First-principles data

formula, symmetry, system, observed, functional, remark, average volume per atom [Å³/atom]
tetragonal CaO5Pb4, I4/m, -, -, MACE-MPA-0 (machine-learned potential), -, 19.2
TaNbS4, P1, -, -, r²SCAN+D3(BJ), -, 19.4
tetragonal CaCoGe2Ni, I-4m2, -, -, DFT (LDA), doubtful, 15.3
SrPbW2S8, I-4, -, -, PET-MAD-S 1.6 (machine-learned potential), -, 25.8
trigonal IKNiO6, P312, -1.2% axial strain in the [0001] direction, -, DFT-HSE06, -, 14.2
tetragonal Ir3La2NiP4, P-4m2, -, -, DFT-PBEsol, -, 16.4
C7H12Cl6N6O6, C2, at 3 GPa, "C7H12Cl6N6O6 (C2) at ambient pressure: volume = 12.30 Å³/atom (295 K, diffraction)", PET-OMat-S+D3(BJ) (machine-learned potential), -, 10.5
trigonal AlAs2In2Sb, P-3m1, -, -, r²SCAN+D4, -, 22.7
trigonal Cd2Hg2STe3, P3m1, +0.5% equibiaxial strain in (0001), -, rMS-RPBEl, -, 33.7
trigonal S7SeSn2Ta2, P3m1, at 1 GPa, -, HSE06+D3(BJ), -, 19.7
monoclinic Ag2Al5CoCu2, Cm, -, -, PET-OMat-S (machine-learned potential), -, 15.2
TiMo5NiPt, Pmm2, -, -, EAM (force field), -, 15.8
orthorhombic As2Sr3, Immm, -, -, optB88-vdW, -, 39.7
tetragonal Cu3Fe6Ni2Pd, P4/mmm, -0.75% equibiaxial strain in (001), -, DFT-PBEsol, -, 11.4
hexagonal N4ScTi3, P6_3/mmc, -, -, DFT-r2SCAN, -, 9.9
tetragonal Ca2Cu4Ge3Sc, P-4m2, -, -, MACE-MPA-0 (machine-learned potential), -, 18.5